Calculations on 4H-SiC (space group P6_3mc) (uniaxial strain ∥ [0001]: +0.5%) with r²SCAN yield a volume per atom of 10 A^3/atom. Measurements on unstrained SiC (R3m) find a volume of 10.35 Å³/atom (diffraction).
With MACE-MPA-0 (machine-learned potential), we obtain for MgZn4O5 (space group I-4) ((001) plane strained biaxially by +1%) a volume per atom of 12 A^3/atom.
With LDA, we obtain for lonsdaleite (C) a volume per atom of 6 A^3/atom. Experiment gives it a volume of 5.56 Å³/atom (diffraction).
With PBE+D3(BJ), we obtain for InVN2Cl2 (space group Cm) ((100) plane strained biaxially by -1%) a volume per atom of 19 A^3/atom.
With GGA-PBEsol, we obtain for Mg6AuCu (space group P4/mmm) a volume per atom of 19 A^3/atom.
Calculations on In3PAs2 (space group C2) (C2 order with 50% unlike pairs) with PET-OMAD-S+D3(BJ) (machine-learned potential) yield a volume per atom of 26 A^3/atom.
Calculations on GeWO5 (space group Pm) (at 12 GPa) with GGA-PBE yield a volume per atom of 12 A^3/atom.
With GGA-PBEsol, we obtain for YSc (space group P-6m2) (uniaxial strain ∥ [0001]: +0.75%) a volume per atom of 27 A^3/atom.
With GGA-PBE, we obtain for HoNi2GeSi (space group P4/nmm) a volume per atom of 15 A^3/atom.
Calculations on TlGaPAs (space group Pmm2) ((001) plane strained biaxially by +1.5%) with MACE-MPA-0 (machine-learned potential) yield a volume per atom of 26 A^3/atom.
With MACE-MPA-0 (machine-learned potential), we obtain for Hf5N5O2 (space group C2/m) (uniaxial strain ∥ [010]: -1%) a volume per atom of 12 A^3/atom.
Calculations on AgCu2Al (space group F-43m) with GGA-PBE yield a volume per atom of 14 A^3/atom.